Calculated properties

compound  space group  functional  remark  magnetization M [μB per atom]  measured
Si(BO3)Cl  Pc  vdW-DF-cx  -  0.00  -
LiMn2N2  I4/mmm  r2SCAN meta-GGA  -  0.00  -
FeCoNaO4  Pc, monoclinic  r²SCAN+U  -  0.00  -
LuLiGe2O6  R3, rhombohedral  r2SCAN meta-GGA  -  0.00  -
Sr2CrB2O6  C2/m, monoclinic  r²SCAN+rVV10  -  0.00  -
hexagonal Na3P  P63/mmc  HSEsol  -  0.00  -
Fe4MnLiO8  C2/m, monoclinic  r²SCAN+U  -  0.29  -
Pb3O2Te  P21/m, monoclinic  DFT (PBE)  -  0.00  -
Hg3S2I2  R-3m  r2SCAN meta-GGA  -  0.00  -
VNa3O4  P-43n, cubic  r2SCAN meta-GGA  -  0.00  -
BaScBO6C  P21/m, monoclinic  r2SCAN meta-GGA  -  0.00  -
Al4GaCo4Mn  R-3m, rhombohedral  r2SCAN meta-GGA  -  0.10  -
CaUF6  P21/m  r2SCAN meta-GGA  the magnetic order is undecided  0.00  -
HgRb2Se  Fm-3m, cubic  r²SCAN+rVV10  -  0.00  -
Ba3FeO5  Pnma  r²SCAN+U  -  0.00  -
AgF  C2/c  r2SCAN meta-GGA  -  0.00  -
Mg6CdV2O12  I41/amd  r²SCAN+U  -  0.00  -
FeSrO3  R-3m, rhombohedral  r²SCAN+U  -  0.50  FeSrO3 (Pm-3m): saturation moment per atom 0.7 μB (in a saturating field, 4 K, pulsed-field magnetization along [111])
AlAg2BS4  I-4, tetragonal  r2SCAN meta-GGA  -  0.00  -
LaLuB2O6  R-3, rhombohedral  HSE06 hybrid DFT  -  0.00  -
SrNa2AsH  P4/mbm, tetragonal  HSE06 hybrid DFT  -  0.00  -
phase III KNO3  -  r2SCAN meta-GGA  -  0.00  -
chalcopyrite CdSiSb2  -  r²SCAN+rVV10  -  0.00  -
MoFe4Li2O8  C2/m, monoclinic  r²SCAN+U  -  1.07  -